According to PBE0@PBE, WZrO5 (space group Pm, No. 6) (-1% biaxial strain in the (001) plane) has a calculated smallest valence-to-conduction band gap at the same k-point of 3.369 eV. According to rSCAN, rutile TiO2 (space group P42/mnm) has a calculated smallest valence-to-conduction band gap at the same k-point of 2.185 eV. When TiO2 (P42/mnm) is measured, the smallest direct gap is 3.2 eV (rutile). According to GLLB-SC, TiSiC2 (space group P3m1, No. 156) (+4.5% uniaxial strain along [1-100]) has a calculated smallest valence-to-conduction band gap at the same k-point of 1.996 eV. At the HSE06@PBE level, wurtzite gallium(III) phosphide (space group P63mc, No. 186) (+2% biaxial strain in the (10-10) plane, other dimensions held) shows a calculated smallest valence-to-conduction band gap at the same k-point of 2.059 eV. Experiment gives GaP (P63mc) a band gap of 2.19 eV (nanostructure, film, 10 K, photoluminescence excitation). At the DFT-r2SCAN level, NbTaAg2O6 (space group R-3, No. 148) shows a calculated smallest valence-to-conduction band gap at the same k-point of 1.812 eV. At the GW (G₀W₀@PBE) level, AlBaGeH (space group P3m1, No. 156) (-2.25% uniaxial strain along [0001], other dimensions held) shows a calculated smallest valence-to-conduction band gap at the same k-point of 1.442 eV. According to HSEsol, zinc-blende CdS (space group F-43m) (+4.5% shear strain between [001] and [110]) has a calculated smallest valence-to-conduction band gap at the same k-point of 1.938 eV. When unstrained CdS (F-43m) is measured, the band gap is 2.5 eV. According to HSE06@PBE, SnZrPb2O6 (space group Cm, No. 8) has a calculated smallest valence-to-conduction band gap at the same k-point of 3.694 eV. According to DFT-HSE06, InSc3N4 (space group Pm-3m, No. 221) (at 10 GPa) has a calculated smallest valence-to-conduction band gap at the same k-point of 1.709 eV. At the mBJ level, SnSi2O6 (space group C2) (+1.5% biaxial strain in the (001) plane, other dimensions held) shows a calculated smallest valence-to-conduction band gap at the same k-point of 5.811 eV. According to HSE06@PBE, KNaF2 (space group R-3m) (+4.5% shear strain between [11-20] and [0001]) has a calculated smallest valence-to-conduction band gap at the same k-point of 8.335 eV. According to DFT-PBE, ScIn3O6 (space group R3) has a calculated smallest valence-to-conduction band gap at the same k-point of 2.167 eV. According to DFT-r2SCAN, a sheet of SnS2 has a calculated smallest valence-to-conduction band gap at the same k-point of 2.139 eV. At the DFT-r2SCAN level, AlGa2PAs2 (space group Pm, No. 6) (+2% biaxial strain in the (001) plane, other dimensions held) shows a calculated smallest valence-to-conduction band gap at the same k-point of 1.431 eV. According to DFT-r2SCAN, LiNbO3-type magnesium metastannate (at 5 GPa) has a calculated smallest valence-to-conduction band gap at the same k-point of 3.524 eV. According to DFT-PBE, TiGe3O8 (space group C2/m, No. 12) (on the lattice of SnGe3O8) has a calculated smallest valence-to-conduction band gap at the same k-point of 1.682 eV.